Calculated properties

Compound & Space group & Case & Functional & Enthalpy of formation [eV atom⁻¹] & expt. \\
\hline
AgAlSi2As4 & I-4 & - & HSE06+D3 & -0.1 & - \\
orthorhombic CuZn$_2$AlS$_4$ & Pmn2$_1$ & - & r²SCAN & -1.0 & - \\
tetragonal SrNiBN & P4/nmm & - & r²SCAN & -0.8 & - \\
monoclinic Zn$_3$Ti$_2$GeN$_6$ & Cm & - & r²SCAN & -0.8 & - \\
orthorhombic ordered Ca$_2$Ge$_{0.5}$Si$_{0.5}$ & Pmc2$_1$ & - & r2SCAN+rVV10 & -0.6 & - \\
monoclinic Ba$_3$SnO$_5$ & C2 & - & r²SCAN & -2.6 & - \\
trigonal BeAl$_{10}$Si$_5$C$_4$N$_{12}$ & P3m1 & - & HSE06 & -1.1 & - \\
orthorhombic Ti$_2$Nb$_5$Ga$_3$Al$_{20}$ & Cmmm & - & r²SCAN & -0.4 & - \\
monoclinic ordered Ga$_{0.25}$Al$_{0.75}$N & Cm & - & r²SCAN & -1.4 & - \\
Cs7BaSiAs7S16 & P1 & - & r2SCAN+rVV10 & -0.9 & - \\
monoclinic LiBaLaWO$_6$ & P2$_1$ & - & HSE06 & -2.8 & - \\
hexagonal ZrNiGe & P$\bar{6}$2m & - & r2SCAN+rVV10 & -0.8 & - \\
Zn15Hf16OsO48 & R3 & - & HSE06 & -2.7 & - \\
orthorhombic SnGe$_2$S$_3$ & Pmn2$_1$ & - & r2SCAN+rVV10 & -0.4 & - \\
ZnBe4S5 & P21 & - & r²SCAN & -1.2 & - \\
La7Sb6 & R3 & no spin & r²SCAN & -1.3 & - \\
orthorhombic La$_2$ThTiO$_7$ & Cmcm & - & HSE06 & -3.6 & - \\
PbBi2Nb2O9 & Cmc21 & - & r²SCAN & -2.2 & - \\
triclinic SiOS$_3$ & P1 & - & r2SCAN+rVV10 & -1.1 & - \\
tetragonal Ti$_2$IrAu$_2$ & I4/mmm & - & r²SCAN & -0.6 & - \\
tetragonal Ru$_4$Ta$_5$O$_{18}$ & P4$_2$/mnm & - & r²SCAN & -2.3 & - \\
cubic Ba$_7$YF$_{17}$ & F$\bar{4}$3m & - & r²SCAN & -4.2 & - \\
tetragonal La$_6$Sc$_4$Ga$_3$Al$_2$BO$_{24}$ & I$\bar{4}$2d & - & HSE06 & -3.2 & - \\
ErRhS3 & Pnma & - & r²SCAN & -1.5 & - \\
tetragonal ZnGa$_2$SiAs$_4$ & I$\bar{4}$2m & - & r2SCAN+rVV10 & -0.4 & - \\
CdAl3PbAs5 & P1 & - & r²SCAN & -0.4 & - \\
tetragonal CsNaTa$_{26}$Bi$_4$ & P4mm & - & r2SCAN+rVV10 & 0.0 & - \\
monoclinic Rb$_3$W$_2$O$_8$ & C2/m & - & r²SCAN & -2.2 & - \\
cubic KTaO$_3$ (potassium tantalate) & Pm$\bar{3}$m & - & r²SCAN & -2.9 & formation enthalpy -1408 kJ/mol (perovskite, powder, calorimetry) \\
tetragonal MgSiP$_2$ (magnesium silicon phosphide) & P4$_1$2$_1$2 & - & r²SCAN & -0.5 & - \\
trigonal AsS$_3$ & P321 & - & r2SCAN+rVV10 & 0.0 & - \\
monoclinic Ta$_2$V$_2$C$_3$ & C2/m & - & r²SCAN & -0.7 & - \\